How well do first-principles methods describe LiGe (I41/a)?

### Lattice constant c
| source | value | notes |
|---|---|---|
| PBE | 5.763 Å | calculated |
| expt. | 5.8 Å | tetragonal |
| expt. | 5.784 Å | 293 K, diffraction |

### Volume
| source | value | notes |
|---|---|---|
| PBE | 17.48 Å³/atom | calculated |
| HSE06 | 17.08 Å³/atom | calculated |
| PBEsol | 16.83 Å³/atom | calculated |
| r2SCAN+rVV10 | 16.89 Å³/atom | calculated |
| PET-OMAD-S (machine-learned potential) | 16.68 Å³/atom | calculated |
| r2SCAN | 17.07 Å³/atom | calculated |
| expt. | 17.23 Å³/atom | 293 K, diffraction |

### Lattice constant a
| source | value | notes |
|---|---|---|
| PBE | 9.887 Å | calculated |
| expt. | 9.764 Å | 293 K, diffraction |
| expt. | 9.75 Å | - |

### Density
| source | value | notes |
|---|---|---|
| HSE06 | 3.87 g/cm³ | calculated |
| PBE | 3.752 g/cm³ | calculated |
| r2SCAN | 3.87 g/cm³ | calculated |
| r2SCAN+rVV10 | 3.91 g/cm³ | calculated |
| PBEsol | 3.93 g/cm³ | calculated |
| expt. | 3.75 g/cm³ | - |